Compound, Space group, Method, Theoretical band gap [eV], experimental value
triclinic RuSi₄P₄, P1, HSE06, 1.4, "band gap = 1.9 eV (powder, diffuse reflectance)"
trigonal CaCu₂TeBr₂, P3̄m1, HSEsol, 0.6, -
tetragonal Li₄RhAlGe₂, P4̄m2, r²SCAN, 0.0, -
orthorhombic CsCd₄Sb₃, Cmcm, HSE06, 0.1, -
cubic ZrPdSn, F4̄3m, HSE06, 0.7, -
trigonal CsMnPO₄, P3̄, r²SCAN, 3.7, -
hexagonal BaAgAs, P6̄m2, HSE06, 0.3, -
tetragonal CoCu₂Be₂, I4/mmm, PBE, 0.0, -
orthorhombic Ag₂NbSbO₆, Imma, HSE06, 2.7, -
tetragonal Ba₃InSe₄Br, I4/mcm, HSE06, 3.1, -
Na4SnO4, P-1, HSE06, 3.8, -
KYBe2F8, R32, HSE06, 8.9, -